formula	space group	system	method	work function φ [eV]	experimental value
MoPt2-type VNi2	-	(001) face, 15.0 Å thick layer	DFT-r2SCAN	4.95	-
Cu3Al2	-	(001) film, approximately 10 Å in thickness, {103}-oriented in the parent tetragonal frame, indium in place of the outermost aluminum	DFT-PBE	3.97	-
palladium diselenide	Pa-3	(001) face, 12.5 Å thick layer	optB86b-vdW	5.11	PdSe2 (puckered pentagonal layered, Pbca): work function = 4.88 eV (film, 20 layers, Kelvin probe force microscopy)
β-diplatinum silicide	-	(10-10) face, 16.9 Å thick layer	DFT-PBEsol	5.21	Pt2Si (I4/mmm): work function = 5.6 eV (approximate mid-value of reported values)
ordered Hf0.5Ti0.5N	P-6m2	(11-20) face, 9.0 Å thick layer	DFT (LDA)	4.06	-
rock salt vanadium carbide	Fm-3m	(001) face, 22.6 Å thick layer	DFT-PBEsol	4.32	VC (Fm-3m): work function = 3.85 eV (298 K)
Ba2N	R-3m	(11-20) surface, 5.9 Å film	DFT-r2SCAN	2.08	-
MnSTe	Pca2_1	(100) face, 5.9 Å thick layer	DFT-PBEsol	4.58	-